| Formula | Space group | Theory | Volume [Å3/atom] | observed |
|---|---|---|---|---|
| wurtzite-stannite CdGeLi₂S₄ | - | r2SCAN+rVV10 | 21.0 | volume = 21.10 Å³/atom (296 K, diffraction) |
| GaHfZr | #194 | PBEsol | 19.1 | - |
| NaMg2PdPt2 | P4/mmm | r²SCAN | 16.4 | - |
| Na₂O₂Pt | #71 | r2SCAN+rVV10 | 13.3 | volume = 13.71 Å³/atom (diffraction) |
| AgF₆V | #148 | r2SCAN+rVV10 | 11.8 | - |
| Hf₃Pt₃Sb₂Zn | #44 | HSE06 | 20.7 | - |
| AgMoNbO₆ | #113 | PBE0 | 12.8 | - |
| MnPd₂Zn | #139 | r²SCAN | 14.3 | - |
| BIr₃Y | #221 | r²SCAN | 14.8 | - |
| CNSeTl | #129 | r2SCAN+rVV10 | 23.6 | - |
| Nb₂O₅ | #8 | PBEsol | 14.6 | Nb2O5 (C2/c): volume = 11.91 Å³/atom (diffraction) |
| cubic Ge₂In₂O₇ | - | HSE06 | 10.4 | Ge2In2O7 (C2/m): volume = 12.73 Å³/atom (300 K, diffraction) |
| K3YBi2 | P63mc | r2SCAN+rVV10 | 41.0 | - |
| HfN₅NbW | #36 | r²SCAN | 13.0 | - |
| BMo₂Si₃Zr₃ | #193 | r²SCAN | 15.5 | - |
| As₂CsIrRu | #66 | r²SCAN | 24.3 | - |
| Ag₄BaTe₃ | #166 | r2SCAN+rVV10 | 28.4 | - |
| BaC₄HgN₄S₄ | #82 | r²SCAN | 20.4 | - |
| As₂S₂Ti | #166 | PBE+D3 | 19.3 | - |
| AlCOSc | #186 | PBE0 | 11.5 | AlCOSc (R-3m): volume = 11.55 Å³/atom (293 K, diffraction) |
| melilite-type Ca₂CoO₇Si₂ | - | r²SCAN | 12.7 | volume = 12.89 Å³/atom (297 K, diffraction) |
| CaNi2 | P6/mmm | r²SCAN | 17.7 | - |
| AuNZr₃ | #140 | r2SCAN+rVV10 | 17.4 | - |
| Bi₂Te | #164 | LDA | 33.0 | - |